Task: estimate the r2SCAN result for Ba substituting for Sr in SrNbNO2 (P4mm) (1 in 8).
Answer: calculated largest gap near EF 1.991 eV and calculated occupied-unoccupied gap 1.991 eV
Experiment gives undoped SrNbNO2 (perovskite, I4/mcm) a band gap of 1.8 eV (powder, UV-vis diffuse reflectance spectroscopy).

Task: estimate the r2SCAN result for the point defect Hf_V in tetragonal Ti₂V₂GeSi (P4mm, No. 99) (1/8 substitution).
Answer: substitution energy E_sub 0.88 eV

Q: What does r2SCAN give for the neutral point defect V_Ti in tetragonal TiW₇ (P4/mmm, No. 123) (supercell size: 32 atoms, chemical potential limit: Ti-rich)?
A: The energy of formation is 4.63 eV.

Q: What does r2SCAN give for the neutral point defect Cᵢ in orthorhombic La₃Cu₄P₄ (Immm, No. 71) (33-site supercell, all Δμ = 0 relative to the elemental phases)?
A: The energy of formation is 2.24 eV.